{"formula": "NbTa₂ZrB₄", "sg": "Pmm2", "xc": "PET-MAD-S 1.6 (machine-learned potential)", "atomic volume [Å3/atom]": 11.8}
{"formula": "lithium telluride", "sg": "P4/nmm", "xc": "HSE06", "atomic volume [Å3/atom]": 21.2, "lab value": "Li2Te (Fm-3m): volume 22.93 Å³/atom (diffraction)"}
{"formula": "WZrS₄", "sg": "P-6m2", "xc": "HSE06+D3(BJ)", "atomic volume [Å3/atom]": 18.5}
{"formula": "Ca2AgIn", "sg": "P4/mmm", "xc": "HSEsol", "atomic volume [Å3/atom]": 26.4}
{"formula": "Sn₂HfC₃", "sg": "P3m1", "xc": "MACE-MPA-0 (machine-learned potential)", "atomic volume [Å3/atom]": 16.1}
{"formula": "InZn₂AgO₄", "sg": "I-42m", "xc": "PBEsol+U", "atomic volume [Å3/atom]": 13.0}
{"formula": "SnLu₄C₂Sb", "sg": "P-6m2", "xc": "PET-OMat-S (machine-learned potential)", "atomic volume [Å3/atom]": 20.7}
{"formula": "CdAlSbSe", "sg": "R3m", "case": "-3% biaxial strain in the (0001) plane", "xc": "CAM-B3LYP", "atomic volume [Å3/atom]": 27.8}
{"formula": "MgNiP", "sg": "P-6m2", "xc": "TM", "atomic volume [Å3/atom]": 14.4}
{"formula": "EuLaPd2Sb2", "sg": "P-3m1", "xc": "HISS", "atomic volume [Å3/atom]": 26.0}
{"formula": "InSbS₂Se", "sg": "P2₁/m", "xc": "sX-LDA", "atomic volume [Å3/atom]": 25.8}
{"formula": "B₄P₃Sb", "sg": "Amm2", "case": "+0.75% strain applied along the [001] axis", "xc": "GFN1-xTB (tight binding)", "atomic volume [Å3/atom]": 13.2}
{"formula": "β-Y2Si2O7", "sg": "C2/m", "xc": "vdW-DF3-opt2", "atomic volume [Å3/atom]": 13.1, "lab value": "volume 12.92 Å³/atom (280 K, diffraction)"}
{"formula": "stannite Cu2HgGeTe4", "sg": "I-42m", "xc": "PET-OMAD-S (machine-learned potential)", "atomic volume [Å3/atom]": 28.2}
{"formula": "Zn₅MgS₄Se₂", "sg": "P3m1", "xc": "MACE-MPA-0+D3(BJ) (machine-learned potential)", "atomic volume [Å3/atom]": 21.1}
{"formula": "InHg₂AgS₄", "sg": "I-42m", "xc": "MACE-MPA-0+D3(BJ) (machine-learned potential)", "atomic volume [Å3/atom]": 25.3}
{"formula": "wurtzite GaP", "sg": "P63mc", "case": "-0.75% biaxial strain in the (10-10) plane", "xc": "r2SCAN+D3(BJ)-ATM", "atomic volume [Å3/atom]": 19.8, "lab value": "unstrained GaP (F-43m): volume 20.24 Å³/atom (diffraction)"}
{"formula": "Sc2Pt2BiSb", "sg": "P-4m2", "xc": "LDA", "atomic volume [Å3/atom]": 21.0}
{"formula": "strontium peroxide", "sg": "Immm", "xc": "r2SCAN", "atomic volume [Å3/atom]": 15.3, "lab value": "SrO2 (I4/mmm): volume 13.76 Å³/atom (diffraction)"}
{"formula": "Zn2SnPbSb4", "sg": "I-4", "xc": "LDA", "atomic volume [Å3/atom]": 31.4}
{"formula": "AlNi₂Pd", "sg": "P4/mmm", "case": "-1.5% strain applied along the [001] axis", "xc": "HSE06", "atomic volume [Å3/atom]": 12.6}
{"formula": "Ga₂InN₂As", "sg": "Imm2", "case": "biaxial ε∥ = +0.75%, (001) plane", "xc": "LDA", "atomic volume [Å3/atom]": 15.7}
{"formula": "PbSiGe6", "sg": "I-4", "case": "+2% biaxial strain in the (001) plane", "xc": "GFN1-xTB (tight binding)", "atomic volume [Å3/atom]": 26.2}
{"formula": "Ta2C", "sg": "Fd-3m", "xc": "rMS-RPBEl", "atomic volume [Å3/atom]": 13.8, "lab value": "Ta2C (P-3m1): volume 13.77 Å³/atom (293 K, diffraction)"}